DFT results

CsPdBr3 in C2/c, (110) surface, 19.0 Å film by PBEsol → VBM depth below vacuum 5.16 eV
Sn2Pd5 (110) surface in Ibam, #72, t_film = 11.5 Å by PBEsol → density of states N(E) averaged over approximately EF ± 0.2 eV 0.460 states/eV per atom
C54 TiGe2 (001) surface, t_film = 10.9 Å by r²SCAN → density of states N(E) averaged over approximately EF ± 0.2 eV 0.681 states/eV per atom
SrLaFeSnO6 in Pc, neutral Sn-on-Sr antisite, 40-atom cell by r²SCAN (remark: not the ground state) → theoretical largest Eg near the Fermi energy 1.396 eV, theoretical energy of the lowest unoccupied state relative to the highest occupied state 1.396 eV
PbSbO2I in Cmcm by MACE-MPA-0 (machine-learned potential) → bulk elastic modulus 40 GPa
Cu2Te in Cmcm, #63, neutral copper vacancy (11-fold site), 36-atom supercell, Te-rich conditions by r2SCAN+D3(BJ) → defect formation enthalpy ΔHf 0.47 eV
Al2InP2Sb in Cm, #8, nitrogen incorporated on the phosphorus sublattice (next to 3 Al and 1 In), 1 out of 12 by PBEsol → theoretical largest Eg near the Fermi energy 0.353 eV, theoretical energy of the lowest unoccupied state relative to the highest occupied state 0.353 eV
NiPS in Pca21, #29 by r2SCAN+rVV10 → theoretical Eg 0.00 eV
NbRh2Al in P4/mmm, (110) surface, 8.1 Å film by TM (remark: doubtful: it includes the strain energy of another functional's geometry) → γ_surf 2.80 J/m2
ordered Hf0.5Ti0.5Ag (110) surface in P4mm, #99, t_film = 7.1 Å by PET-OMAD-S (machine-learned potential) → γ_surf 1.71 J/m2
Sc3CoGa3Ge2 in P31m, Cu substituting for Ge, 1 in 6 by r²SCAN → density of states N(E) averaged over approximately EF ± 0.4 eV 0.309 states/eV per atom
Al3CuRu2 (100) surface in P4/nmm, #129, t_film = 6.3 Å by LDA → E_vac − EF 4.88 eV
B2 CoSi by PBEsol+DMFT → largest long-lived d-shell local moment in the paramagnetic state 0.257 Bohr magnetons, highest instantaneous on-site magnetic moment of the d electrons 1.311 Bohr magnetons
MoNi5 in P-62m, (10-10) surface, 7.5 Å film by PBEsol → E_vac − EF 4.91 eV
TaZrK2O6 in Fm-3m, #225, neutral zirconium vacancy, supercell size: 40 atoms, reference: pure elements by SevenNet-l3i5 (machine-learned potential) → defect formation enthalpy ΔHf 16.14 eV
MgHfNiCu in F-43m, (110) surface, 8.8 Å film by LDA → density of states N(E) averaged over approximately EF ± 0.2 eV 0.774 states/eV per atom
SnGe11 in R3, #146, neutral germanium antisite on the tin site, supercell size: 48 atoms by r²SCAN → average displacement of first-nearest-neighbor atoms away from the defect site -0.131 Å, maximum host-atom displacement Δr_max 0.134 Å
BiPd3 (100) surface in Pmma, #51, t_film = 21.1 Å by PBEsol → density of states N(E) averaged over approximately EF ± 0.2 eV 0.494 states/eV per atom
Pd2PtTe3Se3 in R3, #146, 2D sheet, 2L by rVV10 (remark: doubtful) → density of states N(E) averaged over approximately EF ± 0.2 eV 0.331 states/eV per atom
AuInAs2 in C2/m, #12, neutral arsenic vacancy, supercell size: 36 atoms by HSE06 → density of states N(E) averaged over approximately EF ± 0.4 eV 0.246 states/eV per atom
RhTa8 (100) surface in I4/mmm, #139, t_film = 9.7 Å by PBEsol → E_vac − EF 4.05 eV
SnI2O6F2 in P21, #4 by HSE06+D3 → volume 14.9 Å^3/atom [lab value: volume 14.82 Å³/atom (293 K, diffraction)]
Be2MgTe3 in Cc, #9 by HSE06 → E_f -0.63 eV per atom
ordered Ta1.25Nb0.75C in Cm, #8, tungsten incorporated on the niobium sublattice (site 1 of 3), x_W = 11.1% by vdW-DF3-opt2 → density of states N(E) averaged over approximately EF ± 0.4 eV 0.345 states/eV per atom